Simulation summary

orthorhombic AgNbO₃ [Pbcm] by r2SCAN+D3 => lattice constant a 5.548 Å, lattice constant b 5.611 Å, lattice constant c 15.544 Å; vs lab value: a = 5.547, b = 5.604, c = 15.642 Å (polycrystal, 295 K, on the paper's own axes)
HgIn₂S₄ thiospinel by r2SCAN0 => lattice constant a 10.871 Å; vs lab value: a = 10.83 Å (spinel)
rock-salt EuTe [Fm-3m] by revPBE+D3 => lattice constant a 6.401 Å; vs lab value: a = 6.598 Å
L12 FeNi₃ [Pm-3m] by revTPSS => lattice constant a 3.487 Å; vs lab value: a = 3.54 Å (L1_2)
Nb₄AlC₃ [P6₃/mmc] by revTPSS => lattice constant a 3.131 Å, lattice constant c 24.235 Å; vs lab value: a = 3.123, c = 24.109 Å (413 MAX phase)
dolomite (CaMg(CO₃)₂) by vdW-DF-cx => lattice constant a 4.827 Å, lattice constant c 15.905 Å; vs lab value: a = 4.808, c = 16.01 Å (dolomite)
YNiGe₃ [Cmmm] by LDA => lattice constant a 4.015 Å, lattice constant b 21.222 Å, lattice constant c 3.999 Å; vs lab value: a = 4.06, b = 21.529, c = 4.063 Å (SmNiGe3-type orthorhombic, powder XRD, on the paper's own axes)
antifluorite Mg₂Si by optB88-vdW => lattice constant a 6.351 Å; vs lab value: a = 6.338 Å (300 K)
CdI2-type CoI₂ by revPBE (remark: it relaxed far from the starting structure) => lattice constant a 4.103 Å, lattice constant c 9.248 Å; vs lab value: a = 3.96 Å
ThOS [P4/nmm] by HSE06+D3 => lattice constant a 3.921 Å, lattice constant c 6.671 Å; vs lab value: a = 3.973, c = 6.733 Å (PbFCl type, single crystal)
Ca5(BO3)3F [Cm] by BEEF-vdW => lattice constant a 8.217 Å, lattice constant b 16.295 Å, lattice constant c 3.585 Å, cell angle β 100.80 degrees; vs lab value: a = 8.129, b = 16.051, c = 3.539 Å (diffraction structure determination, on the paper's own axes)
Ba₆BiB₃S₁₂ [P2₁/c] by PBEsol => lattice constant a 12.767 Å, lattice constant b 20.934 Å, lattice constant c 8.254 Å, cell angle β 101.49 degrees